Computed values

Crystal, Space group, Method, Remark, Highest zone-center phonon [cm-1], measured
LuLiTe2, P3m1, r²SCAN+rVV10, without LO-TO splitting, 342, -
NaTh2N3, Immm, r²SCAN+rVV10, without LO-TO splitting, 517, -
NbTiLuO6, R3, HSE06, without LO-TO splitting, 890, -
aluminum orthovanadate, C2/m, r2SCAN, without LO-TO splitting, 981, -
LiInSe2, Pna21, r2SCAN, without LO-TO splitting, 345, -
defect chalcopyrite zinc gallium telluride, I-4, r²SCAN+rVV10, without LO-TO splitting, 217, -
Pa3BiY2O12, Cmmm, r2SCAN, without LO-TO splitting, 646, -
AuK3Po2, R-3c, r²SCAN+rVV10, without LO-TO splitting, 165, -
BiCl3, Pnma, r²SCAN+rVV10, without LO-TO splitting, 305, -
AuK2P, Cmcm, r²SCAN+rVV10, without LO-TO splitting, 324, -
Ti2O3S, C2, PBEsol, without LO-TO splitting, 1006, -
geikielite (MgTiO3), R-3, r2SCAN, without LO-TO splitting, 717, "highest zone-centre phonon = 714 cm⁻¹ (powder, 293 K, Raman spectroscopy)"